Computed values

We ran LDA on Sn2Si3 (C2/m) (+1.2% shear strain between [001] and [010]) and found that its energy relative to the unstrained structure is 0.605 meV per atom and its τ<sub>shear</sub> is 0.667 GPa.
When α-cobaltous sulfate (FM spin arrangement) is calculated with HSE06, the largest local spin magnetic moment μ<sub>spin</sub> is 2.762 μ_B. In the lab, CoSO4 (CrVO4 type, Cmcm) shows an ordered moment of 3.3 μB (for Co).
When the Pd-Fe-Pt compound Pd<sub>4</sub>FePt<sub>3</sub> (I4/mmm) is calculated with PBE (remark: doubtful), the total DOS at the Fermi energy is 1.297 states/eV per atom and the degree of spin polarisation around E<sub>F</sub> is -21.65 %.
We ran WC on TiMoRu<sub>2</sub>N<sub>2</sub> (titanium molybdenum ruthenium nitride) (P4mm) (remark: doubtful: it includes the strain energy of another functional's geometry) and found that its formation energy from the elements is -0.07 eV/atom.
We ran PET-MAD-S 1.6 (machine-learned potential) on Zr<sub>3</sub>Si<sub>3</sub>N<sub>8</sub> (R-3m) and found that its formation energy from the elements is -1.15 eV/atom.
We ran r²SCAN on pyrite-type ruthenium(IV) sulfide (Pa-3) (biaxially strained by -0.75% in the (001) plane) and found that its theoretical density is 6.229 g/cc, its average nearest-neighbor distance is 2.229 Å, its minimum distance from S to its nearest neighbors is 2.172 Å, its maximum distance from S to its first-shell neighbors is 2.358 Å and its (001) out-of-plane strain is 0.215 %. In the lab, unstrained RuS2 (C2 type, Pa-3) shows a density of 6.14 g/cm³.
When ordered Hf<sub>0.5</sub>Zr<sub>0.5</sub>S<sub>2</sub> (Pc) is calculated with PBEsol, the theoretical E<sub>g</sub> (direct) is 0.980 eV.
We ran vdW-DF2 on BaNiS<sub>2</sub> (barium nickel sulfide) (P4/nmm) and found that its volume is 23.8 Å³/atom. Measurements on it find a volume of 21.82 Å³/atom (diffraction).
We ran SevenNet-0 (machine-learned potential) on InAlO3 (R3c) (+2.25% biaxial strain in the (0001) plane) and found that its energy relative to the unstrained structure is 12.78 meV per atom and its mean in-plane stress (negative in compression) is 8.410 GPa.
We ran PBEsol on Mg<sub>3</sub>Cu<sub>2</sub>O<sub>4</sub>Cl<sub>2</sub> (I4/mmm) (pressurized to 3 GPa) and found that its volume is 11.9 Å³/atom.
When Zr<sub>2</sub>TiPdSi<sub>4</sub> (zirconium titanium palladium silicide) (Pm) is calculated with SCAN, the theoretical band-gap energy is 0.00 eV.
When CuSnO<sub>2</sub> (copper tin oxide) (P4mm) ([100] axis strained uniaxially by +3%) is calculated with LDA, the volume is 14.6 Å³/atom.
When monoclinic Nb<sub>6</sub>C<sub>5</sub> ([100] axis strained uniaxially by +1.2%) is calculated with revPBE, the DOS within ~0.4 eV of E<sub>F</sub> is 0.356 states/eV per atom.
We ran PBEsol on ordered Zr<sub>0.5</sub>Ti<sub>0.5</sub>O<sub>2</sub> (P2/c) (under biaxial strain of +2% in the (010) plane, other dimensions fixed) and found that its average electron effective mass is 0.73 m_e.
When the Au-Pd-Sn compound Au<sub>5</sub>Pd<sub>3</sub>Sn<sub>8</sub> (P-3m1) (under biaxial strain of +1.5% in the (0001) plane, other dimensions fixed) is calculated with r²SCAN, the average nearest-neighbor distance is 2.802 Å, the minimum distance from Au to its nearest neighbors is 2.789 Å and the maximum distance from Au to its first-shell neighbors is 2.901 Å.
We ran MACE-MPA-0 (machine-learned potential) on Ag<sub>2</sub>PbAsI (P3m1) and found that its lowest zone-center optical phonon frequency (negative if imaginary) is 24.80 cm^-1.
When Li<sub>7</sub>Mn<sub>4</sub>RhO<sub>12</sub> (lithium manganese rhodium oxide) (C2) is calculated with r²SCAN, the mean distance between the rhodium site and the 6 closest atoms is 2.053 Å.
When cubic GaAgCs2F6 (Fm-3m, #225) is calculated with PBE, the volume is 18.2 Å³/atom.
When cubic perovskite RbMgF3 (Pm-3m) is calculated with PBE+D3(BJ), the theoretical E<sub>g</sub> (direct) is 7.300 eV.
We ran PBEsol on a free-standing 2D crystal of ordered CrI<sub>0.5</sub>Br<sub>2.5</sub> (biaxial in-plane strain ε = -1%) and found that its magnetic moment is 0.75 Bohr magnetons per atom.
We ran PBEsol on chalcopyrite CuGaSe2 (I-42d) (at 2 GPa) (remark: without LO-TO splitting) and found that its highest Γ-point phonon frequency is 254 cm^-1. Experiment gives CuGaSe2 (I-42d) at ambient pressure a highest zone-centre phonon of 257 cm⁻¹ (polarised infrared reflectivity).
We ran HSE06 on NiZnO<sub>2</sub> (nickel zinc oxide) (P1) and found that its magnetic moment is 0.00 Bohr magnetons per atom.
When ordered Cs<sub>0.6</sub>Na<sub>0.4</sub>Br (I4/mmm) is calculated with PET-MAD-S 1.6 (machine-learned potential) (remark: without LO-TO splitting), the highest Γ-point phonon frequency is 159 cm^-1.
When BaSrF<sub>2</sub>Cl<sub>2</sub> (R-3m) is calculated with PET-MAD-S 1.6 (machine-learned potential), the stiffness matrix element C44 is 11.59 GPa.